DFT (PBE) gives InN₈Sc₇ (space group P2/m) (uniaxially strained by -2.4% along [001]) a calculated electronic band gap of 0.29 eV. HSE06@PBE gives O₄SiSn (space group I4₁/a) a calculated electronic band gap of 3.90 eV. DFT (PBE) predicts that a freestanding sheet of BiGeSbTe₄ has a unit-cell parameter a of 4.306 Å, a mean NN distance of 3.010 Å, a separation of the outermost nuclei along the surface normal of 11.25 Å, a smallest first-neighbour distance of antimony of 3.026 Å and a longest Sb–neighbour distance in the first coordination sphere of 3.195 Å. DFT (PBE) predicts that HfMoN₂ (space group P3̄m1) ((112̄0) in-plane biaxial strain of -1%) has a lattice strain Δd/d0 of the (112̄0) planes of 0.733 %. DFT (PBE) gives BiPt (space group Pm3̄m) an average DOS within approximately ±0.2 eV of the Fermi level of 0.413 states/eV per atom. HSE06@PBE predicts that BiO₆Pb₂Ta (space group R3̄) has a calculated min. direct gap of 2.996 eV. DFT (r2SCAN) gives Hg3Zn3SeTe5 (space group P3m1) (+1% biaxial strain in the (0001) plane) a calculated min. direct gap of 0.166 eV. BLYP gives Hf₃N₈Si₃ (space group R3) a conduction-band effective mass of 1.04 mₑ. DFT (PBEsol) gives AlBi₂O₆Ru (space group R3) (using the Bi₂RuScO₆ cell parameters) an average DOS within approximately ±0.2 eV of the Fermi level of 0.488 states/eV per atom, a DOS spin polarization near EF of -95.74 % and a largest on-site spin moment of 0.742 Bohr magnetons. r²SCAN+rVV10 gives ilmenite O₃SnTi (remark: doubtful: it includes the strain energy of another functional's geometry) a formation energy of -2.62 eV per atom. DFT (PBE) gives NbTaO4 (space group Pmn21) an average DOS within approximately ±0.4 eV of the Fermi level of 0.446 states/eV per atom. DFT (r2SCAN) predicts that rock-salt BaS (space group Fm-3m) has a unit-cell parameter a of 6.422 Å, a crystal density of 4.249 g/cc, a mean NN distance of 3.211 Å, a smallest first-neighbour distance of barium of 3.211 Å and a longest Ba–neighbour distance in the first coordination sphere of 3.211 Å. As measured, BaS (Fm-3m) has a = 6.387 Å (rocksalt, literature experiment) and a density of 4.25 g/cm³ (given as specific gravity). DFT (PBEsol) gives LaFeAl2O6 (space group I-42m) (remark: not the ground state) a conduction-band effective mass of 1.97 mₑ. AM05 gives CuMnO₂ (space group P1̄) (at p = 4.5 GPa) a total magnetic moment per atom of 0.00 μB/atom. SCAN predicts that HNaO₄Se (space group P2₁/c) has a calculated min. direct gap of 4.245 eV. mBJ predicts that IO₄Rb (space group F4̄3m) (at p = 3 GPa) has a calculated electronic band gap of 4.28 eV.